Formula & Space group & System & Functional & Remark & Result & measured \\
\hline
In$_2$Ge$_5$ & #166 & - & PET-OMat-S (machine-learned potential) & - & min. optical phonon freq. at Γ (imag. as negative) 39.54 cm^-1 & - \\
TaPd$_2$Ni & #139 & - & WC & - & DOS near E$_F$ (about ±0.2 eV) 0.388 states/eV per atom; Fermi-surface average of v$_F$ 4.657 10⁵ m/s & - \\
WNi$_2$Si$_2$ & #139 & - & SevenNet-0 (machine-learned potential) & - & atomic volume 12 Å³ per atom & - \\
NbMnPd$_6$ & #123 & external pressure of 10 GPa & HSE06 & - & DOS near E$_F$ (about ±0.2 eV) 0.196 states/eV per atom; spin polarisation in the vicinity of the Fermi level 14.07 %; VRH shear modulus G 102.2 GPa; isotropic Young's modulus in the Voigt–Reuss–Hill (VRH) scheme 266.6 GPa; elastic modulus C$_{11}$ 330.4 GPa; elastic modulus C$_{12}$ 175.1 GPa & - \\
chalcopyrite AGSe & #122 & external pressure of 4 GPa & r2SCAN & - & atomic volume 23 Å³ per atom & AgGaSe2 (I-42d) at ambient pressure: volume 24.42 Å³/atom (diffraction) \\
Ba$_4$Ta$_2$O$_9$ & #176 & external pressure of 8 GPa & PBEsol & - & average electron effective mass 1.08 m₀ & - \\
trilithium phosphate & #121 & - & r2SCAN & - & atomic volume 9 Å³ per atom & Li3PO4 (Pnma): volume 9.83 Å³/atom (diffraction) \\
TaF$_3$Br & #12 & - & rVV10 & - & VRH shear modulus G 8.93 GPa; isotropic Young's modulus in the Voigt–Reuss–Hill (VRH) scheme 23.12 GPa; ν$_{VRH}$ 0.295 & - \\
Co$_{11}$Si$_5$ & #221 & - & MACE-MPA-0 (machine-learned potential) & - & atomic volume 11 Å³ per atom & - \\
HfIrSn & #62 & - & LDA & doubtful: it includes the strain energy of another functional's geometry & formation energy -0.6 eV/atom & - \\
Pb$_2$Cd$_2$S$_3$Se & #25 & - & MACE-MPA-0 (machine-learned potential) & - & formation energy -0.5 eV/atom & - \\
Ba$_6$Cu$_5$O$_{15}$ & #155 & - & HSE06 & - & magnetic moment 0.3 μ_B/atom & - \\
Pt$_4$Ag$_3$Sn & #139 & biaxially strained by +1.2% in the (110) plane & AM05 & - & calculated band gap 0.0 eV & - \\
Y3Ru2Zn4 & C2/m & +3% biaxial strain in the (001) plane, other dimensions held & r²SCAN+D3(BJ)+SOC & - & DOS near E$_F$ (about ±0.2 eV) 0.620 states/eV per atom & - \\
Hf$_3$Zr$_2$NbN$_6$ & #156 & - & r2SCAN & - & bulk modulus B$_0$ 278 GPa & - \\
Cu$_4$Al$_2$InBS$_8$ & #5 & biaxially strained by -0.5% in the (001) plane & TM & - & average electron effective mass 0.24 m₀ & - \\
Pb$_2$FeNbO$_6$ & #225 & in the Pb$_2$AlNbO$_6$ lattice & r2SCAN & - & average nearest-neighbour interatomic distance 2.109 Å; ⟨d$_{NN}$⟩ (Fe site, 6-fold coordination) 1.936 Å & - \\
hafnium trisulfide & #63 & biaxially strained by -1% in the (010) plane & PET-MAD-S 1.6+D3(BJ) (machine-learned potential) & - & E$_{strain}$ 1.851 meV atom⁻¹; half-trace of the in-plane stress tensor (compression negative) -1.442 GPa & - \\
Ir$_2$Rh$_4$Al$_3$Ga$_3$ & #47 & - & r2SCAN & - & maximum first-shell Al–neighbour separation r$_{max}$ 2.599 Å & - \\
TiWAl$_{10}$ & #149 & - & PET-OMat-S (machine-learned potential) & - & formation energy -0.2 eV/atom & - \\
CdLa$_2$MnO$_6$ & #146 & ordered, space group R3, 43% unlike pairs & HISS & - & magnetic moment 0.3 μ_B/atom & - \\
Al$_5$PAs$_3$Sb & #21 & ordered, space group C2, 40% unlike pairs & r2SCAN & - & m$_h$* (harmonic average over directions) 0.276 m₀ & - \\
Fe$_3$PtPd$_2$Ni$_2$ & #38 & - & PET-OMat-S (machine-learned potential) & - & atomic volume 13 Å³ per atom & - \\
Cu9In4 & P-43m & at 5 GPa & OFR2 & - & DOS near E$_F$ (about ±0.4 eV) 0.184 states/eV per atom & - \\
SrFeCr$_2$O$_8$ & #164 & ε_[11$\bar{2}$0] = -2%, uniaxial & r2SCAN & - & magnetic moment 0.3 μ_B/atom & - \\
PdCN2 & Cmcm & on the lattice of NiCN2 & r2SCAN & doubtful: a missing or small moment may come from starting with too little spin, or none & DOS near E$_F$ (about ±0.4 eV) 0.284 states/eV per atom & - \\
CuC4N6 & P42/mnm & on the lattice of MnC4N6 & PBEsol & - & elastic modulus C$_{44}$ 8.55 GPa; largest local spin magnetic moment μ$_{spin}$ 0.625 μ_B; ν$_{VRH}$ 0.281 & unstrained CuC4N6 (Pnnm): ordered moment 1.05 μB (powder, for Cu) \\
K2ZrTaN6 & P4/mmm & P4/mmm order with 67% unlike pairs & HSEsol & - & DOS near E$_F$ (about ±0.4 eV) 0.813 states/eV per atom & - \\
Sc4PAsBi2 & P2/m & - & MACE-MPA-0 (machine-learned potential) & - & formation energy -1.0 eV/atom & - \\
HfWTi3C5 & R3m & at 6 GPa & LAK & - & DOS near E$_F$ (about ±0.2 eV) 0.196 states/eV per atom & - \\
In3AlP2Sb2 & Pm & - & PBEsol & - & atomic volume 28 Å³ per atom & - \\
titanium monoxide & #189 & biaxially strained by +0.75% in the (0001) plane & GFN1-xTB (tight binding) & - & DOS near E$_F$ (about ±0.2 eV) 0.907 states/eV per atom; E$_{strain}$ 1.558 meV atom⁻¹; half-trace of the in-plane stress tensor (compression negative) 2.682 GPa & - \\